DFT results

VB2 (space group Cmmm) was studied in WC, where its electronic DOS in a window of about ±0.4 eV centered on the Fermi energy equals 0.407 states/eV per atom.
Within r²SCAN, a substitutional N impurity at the O site (N(O)) in NbO (space group Pm-3m) (1 in 12) is found to have an electronic DOS in a window of about ±0.4 eV centered on the Fermi energy of 0.317 states/eV per atom.
Pt2Ni6GeSi3 (space group Pm) was studied in GGA-PBEsol (remark: doubtful: the average over energy may be far from the value at the Fermi level itself, and can even change the other way), where its electronic DOS in a window of about ±0.4 eV centered on the Fermi energy equals 0.382 states/eV per atom.
Nb substituting for Ta (6-fold site) in Ta2VN3 (space group P-6) (under -2.25% of biaxial strain in the (0001) plane, 25% Nb) was studied in SCAN (remark: doubtful), where its electronic DOS in a window of about ±0.4 eV centered on the Fermi energy equals 0.183 states/eV per atom.
A neutral Si-on-Sn antisite in GeSi2C2Sn (space group P3m1) (24-atom cell) was studied in r²SCAN, where its electronic DOS in a window of about ±0.4 eV centered on the Fermi energy equals 0.104 states/eV per atom.
Within GGA-PBEsol, a substitutional N impurity at the B site (N(B)) (9-fold site) in Ta3B4 (space group Immm) (1 in 20) is found to have an electronic DOS in a window of about ±0.4 eV centered on the Fermi energy of 0.272 states/eV per atom.
TaMoS3Se (space group P3m1) was studied in LDA (remark: doubtful), where its electronic DOS in a window of about ±0.4 eV centered on the Fermi energy equals 0.346 states/eV per atom.
A neutral missing Al atom (v(Al)) (next to 3 Al, 1 Ga and 8 Ti) in Ti4GaAl3 (space group Cmmm) (32-atom cell) was studied in GGA-PBEsol, where its electronic DOS in a window of about ±0.4 eV centered on the Fermi energy equals 0.889 states/eV per atom.
Neutral N in an interstitial position (N(i)) in Nb (space group I4/mmm) (under +1.5% of biaxial strain in the (001) plane, 32-atom cell) was studied in GGA-PBEsol, where its electronic DOS in a window of about ±0.4 eV centered on the Fermi energy equals 1.132 states/eV per atom.
Within GGA-PBE, ZrTi4N5 (space group R-3m) is found to have an electronic DOS in a window of about ±0.4 eV centered on the Fermi energy of 0.393 states/eV per atom.
Neutral Mo on the W site (Mo(W)) in MoWSi4 (space group Cmmm) (36-atom cell) was studied in r2SCAN+rVV10, where its electronic DOS in a window of about ±0.4 eV centered on the Fermi energy equals 0.094 states/eV per atom.
A neutral N vacancy in Hf5ZrN6 (space group P31m) (36-atom cell) was studied in r²SCAN, where its electronic DOS in a window of about ±0.4 eV centered on the Fermi energy equals 0.263 states/eV per atom.
MgMnMo2N4 (space group P-3m1) was studied in r²SCAN, where its electronic DOS in a window of about ±0.4 eV centered on the Fermi energy equals 0.269 states/eV per atom, its spin polarization near the Fermi level equals -11.87 % and its largest on-site spin moment equals 2.682 μ_B.
TaNbP2 (space group Pmm2) was studied in GGA-PBE, where its electronic DOS in a window of about ±0.4 eV centered on the Fermi energy equals 0.225 states/eV per atom.
Within r²SCAN, a substitutional Ti impurity at the Hf site (Ti(Hf)) in HfIr3 (space group Pm-3m) (1 in 8) is found to have an electronic DOS in a window of about ±0.4 eV centered on the Fermi energy of 0.656 states/eV per atom.
Within r²SCAN, BaTaO3 (space group Pm-3m) is found to have an electronic DOS in a window of about ±0.4 eV centered on the Fermi energy of 0.233 states/eV per atom.
Within GFN1-xTB (tight binding), a neutral missing Si atom (v(Si)) (site 2 of 4) in GeSi4C (space group P3m1) (24-atom cell) is found to have an electronic DOS in a window of about ±0.4 eV centered on the Fermi energy of 0.275 states/eV per atom.
MoSeTe (space group Pnma) was studied in r2SCAN+rVV10, where its electronic DOS in a window of about ±0.4 eV centered on the Fermi energy equals 0.282 states/eV per atom.
Neutral Fe on the Al site (Fe(Al)) in Fe2AlB2 (space group Cmmm) (25-atom cell) was studied in rSCAN, where its electronic DOS in a window of about ±0.4 eV centered on the Fermi energy equals 0.257 states/eV per atom, its spin polarization near the Fermi level equals -2.65 %, its total spin magnetic moment of the cell equals 19.6 μ_B and its largest on-site spin moment equals 2.960 μ_B.
A substitutional Mn impurity at the Mo site (Mn(Mo)) in gamma-MoC (space group P-6m2) (5.56% Mn) was studied in GGA-PBEsol, where its electronic DOS in a window of about ±0.4 eV centered on the Fermi energy equals 0.222 states/eV per atom.
Within GGA-PBEsol, Th3ScAs4 (space group Pm-3m) is found to have an electronic DOS in a window of about ±0.4 eV centered on the Fermi energy of 0.577 states/eV per atom, a polycrystalline shear modulus in the Voigt-Reuss-Hill approximation of 50.04 GPa, an aggregate Young's modulus Y (VRH) of 129.2 GPa, a highest phonon frequency at q = 0 for the cell used in the calculation of 208.7 cm-1, a VRH Poisson's ratio of 0.291 and an isotropic aggregate VP of 4.454 km s⁻¹.
A substitutional Zn impurity at the Al site (Zn(Al)) in SrAl2Si2 (space group P-3m1) (1 in 12) was studied in LDA, where its electronic DOS in a window of about ±0.4 eV centered on the Fermi energy equals 0.185 states/eV per atom.
tetragonal WSi2 (space group I4/mmm) (under -3.6% of biaxial strain in the (001) plane) was studied in GGA-PBEsol, where its electronic DOS in a window of about ±0.4 eV centered on the Fermi energy equals 0.150 states/eV per atom.
VMoN2 (space group P3m1) was studied in r²SCAN, where its electronic DOS in a window of about ±0.4 eV centered on the Fermi energy equals 0.377 states/eV per atom.
Mo2GaC MAX phase (space group P63/mmc) was studied in PW91, where its electronic DOS in a window of about ±0.4 eV centered on the Fermi energy equals 0.594 states/eV per atom.
Zn substituting for Si (site 3 of 4) in TiVSi4 (space group P21/m) (12.5% Zn) was studied in LDA, where its electronic DOS in a window of about ±0.4 eV centered on the Fermi energy equals 0.350 states/eV per atom.
Within r²SCAN, neutral Ge on the Si site (Ge(Si)) (site 4 of 6) in Si2CGe (space group Cm) (36-atom cell) is found to have an electronic DOS in a window of about ±0.4 eV centered on the Fermi energy of 0.165 states/eV per atom.
Within rev-vdW-DF2, Si3C (space group P-4m2) (under +1.2% of biaxial strain in the (001) plane) is found to have an electronic DOS in a window of about ±0.4 eV centered on the Fermi energy of 0.113 states/eV per atom.
A neutral Ru vacancy in RuPdSi4 (space group R-3m) (24-atom cell) was studied in r²SCAN, where its electronic DOS in a window of about ±0.4 eV centered on the Fermi energy equals 0.321 states/eV per atom.
Zr4CN3 (space group Pm-3m) was studied in r²SCAN (remark: doubtful), where its electronic DOS in a window of about ±0.4 eV centered on the Fermi energy equals 0.285 states/eV per atom.
MnCo3 (space group Pm-3m) was studied in SCAN, where its electronic DOS in a window of about ±0.4 eV centered on the Fermi energy equals 0.856 states/eV per atom, its spin polarization near the Fermi level equals -15.63 % and its largest on-site spin moment equals 3.009 μ_B. Experimentally, Co0.75Mn0.25 (alloy, Fm-3m) has an ordered moment of 0.6 μB (for Co, average moment).
Within GGA-PBEsol, a neutral Ta vacancy in ZrTaN2 (space group P-6m2) (36-atom cell) is found to have an electronic DOS in a window of about ±0.4 eV centered on the Fermi energy of 0.352 states/eV per atom.